{"formula": "GaInNAs(11-20) surface", "sg": "R3m", "case": "9.3-Å-thick slab", "xc": "HSE06", "electron affinity [eV]": 4.50}
{"formula": "Al3AuSc2", "sg": "R-3m", "xc": "r2SCAN", "a [angstrom]": 5.368, "lattice constant c [angstrom]": 12.89}
{"formula": "BaNi4Ga6", "sg": "P-6m2", "xc": "TASK", "N(E) within ~0.4 eV of E_F [states/eV per atom]": 0.366}
{"formula": "FeHfGe", "sg": "P4/nmm", "xc": "PBEsol+DMFT", "calculated energy band gap [eV]": 0.00}
{"formula": "barium thioaluminate", "sg": "I422", "xc": "HSE06", "calculated energy band gap [eV]": 4.90, "observed": "BaAl2S4 (cubic, Pa-3): band gap = 4.1 eV"}
{"formula": "Ga2In2B4AsP7", "sg": "P1", "xc": "r2SCAN", "remark": "doubtful", "m_e* [mₑ]": 0.38}
{"formula": "Mg2Au3Ag4", "sg": "C2/m", "case": "(100) surface, 8.7 Å film", "xc": "PBEsol", "surface energy γ [J m⁻²]": 1.21}
{"formula": "Pb6S5Te", "sg": "C2/m", "xc": "sX-LDA", "calculated energy band gap [eV]": 0.55}
{"formula": "Y5SbBi4", "sg": "Immm", "case": "V_Bi× (site 2 of 2), 30-atom cell, chemical potentials of the pure elements", "xc": "r²SCAN+SOC", "remark": "doubtful: it includes the strain energy of another functional's geometry", "formation enthalpy [eV]": 3.25}
{"formula": "ordered Hf0.5Zr0.5Si", "sg": "Amm2", "case": "Ge_Si (next to 4 Hf, 2 Si and 3 Zr), 1-in-12 replacement", "xc": "r2SCAN", "substitution energy E_sub [eV]": 0.34}
{"formula": "Ca2GeP2", "sg": "Cmc2_1", "case": "P_Ge×, 30-atom cell, chemical potentials of the pure elements", "xc": "r2SCAN", "formation enthalpy [eV]": 0.62}
{"formula": "MoV2Nb8", "case": "(100)-oriented slab, film thickness ~8 Å, plane indexed on the ordered lattice, W replacing the outermost V atoms", "xc": "HSE06", "E_vac − E_F [eV]": 4.09}
{"formula": "FeRh2In", "sg": "Fm-3m", "xc": "HSE06", "N(E) within ~0.2 eV of E_F [states/eV per atom]": 0.187, "spin polarization near the Fermi level [%]": 97.06, "maximum site-projected spin moment [μB]": 3.734}
{"formula": "CdPt2Ca2", "case": "(010)-oriented slab, with a thickness of about 9 Å", "xc": "PBEsol", "N(E) within ~0.2 eV of E_F [states/eV per atom]": 0.399}
{"formula": "L12 Fe3Ge", "xc": "LDA", "N(E) within ~0.4 eV of E_F [states/eV per atom]": 0.885, "spin polarization near the Fermi level [%]": -37.13, "maximum site-projected spin moment [μB]": 2.427, "observed": "ordered moment = 2.2 μB (for Fe, magnetization and Mossbauer spectroscopy)"}
{"formula": "cubic inverse perovskite Ca3GeO", "case": "W_Ca, 1-in-24 replacement", "xc": "HSE06", "total spin moment per cell [μB]": 4}
{"formula": "In2PdZr(110) surface", "sg": "Cmcm", "case": "8.1-Å-thick slab", "xc": "MS1", "remark": "doubtful: it includes the strain energy of another functional's geometry", "surface energy γ [J m⁻²]": 1.50}
{"formula": "Ag3RhMg4", "sg": "P4/mmm", "xc": "PBEsol", "average volume per atom [Å^3/atom]": 16.8}
{"formula": "Ni9Mn2Sb", "sg": "P4/mmm", "case": "V_Ni× (site 3 of 4), 48-atom host supercell", "xc": "GAM", "N(E) within ~0.4 eV of E_F [states/eV per atom]": 0.859, "spin polarization near the Fermi level [%]": -30.62, "total spin moment per cell [μB]": 42.52, "maximum site-projected spin moment [μB]": 3.632}
{"formula": "Ca2CdSbBi(100) surface", "sg": "Cmc2_1", "case": "7.0-Å-thick slab", "xc": "PBEsol", "avg. NN distance r_NN [angstrom]": 2.968, "film thickness measured between the outermost atomic centers [angstrom]": 5.506, "shortest interatomic contact [angstrom]": 2.772}
{"formula": "Ru2Si", "sg": "Pnma", "case": "Cd substituting for Ru (site 2 of 2), 1 in 16", "xc": "SG4", "N(E) within ~0.4 eV of E_F [states/eV per atom]": 0.772}
{"formula": "ordered In0.75Al0.25As", "sg": "R3m", "case": "As_i×, 48-atom host supercell", "xc": "LDA", "remark": "doubtful", "total spin moment per cell [μB]": 0.487, "maximum site-projected spin moment [μB]": 0.052}
{"formula": "Pt2HfScSr", "sg": "I-4m2", "xc": "HSE06", "calculated energy band gap [eV]": 0.00}
{"formula": "chalcopyrite CdSnP2", "sg": "I-42d", "case": "Co substituting for Cd, 1 in 8", "xc": "r²SCAN+rVV10", "total spin moment per cell [μB]": 3, "maximum site-projected spin moment [μB]": 2.191}